Calculated properties

TiSiO4 in I-4, on the lattice of GeSiO4; DFT (PBE); average distance from each atom to its closest neighbor 1.661 Å; average Ti-site bond length (4 nearest neighbors) 1.809 Å
Cs2NaAlCl6 in Fm-3m; DFT (r2SCAN); V/N 27 Å³ per atom
δ-niobium nitride; DFT (LDA); V/N 10 Å³ per atom [experiment: volume 10.50 Å³/atom (diffraction)]
trigonal TiNb2MoN4 in P3m1, trigonal; revPBE; average DOS within approximately ±0.2 eV of the Fermi level 0.396 states/eV per atom
tetragonal LaBiAl2O6 in I-42m, tetragonal; HSE06@PBE; calculated VBM–CBM gap 3.9 eV
orthorhombic Fe2Pt3PdNi2 in Pmm2, orthorhombic; EAM (force field); V/N 13 Å³ per atom
orthorhombic Y3NbO7 in Cmmm, orthorhombic, at 10 GPa; DFT (PBE) (remark: doubtful); conduction-band effective mass 0.90 mₑ
hexagonal MgFe6Ga6 in P6/mmm, hexagonal; MACE-MPA-0 (machine-learned potential); ΔE_f -0.2 eV/atom
SrSnBr2I2 in R3m; rev-vdW-DF2; calculated density 4.386 g/cm3; average distance from each atom to its closest neighbor 3.107 Å; lattice constant a 4.537 Å; c 39.50 Å; average Sr-site bond length (6 nearest neighbors) 3.153 Å
B2 NiMn in Pm-3m, -1% biaxial strain in the (001) plane; DFT (PBE) (remark: doubtful); E_strained − E_unstrained 0.726 meV per atom
rhombohedral CuCo7O8 in R-3m, rhombohedral, lattice parameters set to LiCo7O8 values; DFT (PBE); total magnetic moment per atom 0.0 Bohr magnetons per atom
trigonal SnHfS4 in P-3m1, trigonal, lattice parameters set to SnPtS4 values; PBE+D3(BJ); lowest optical phonon frequency at Γ (imaginary shown as negative) 43.56 1/cm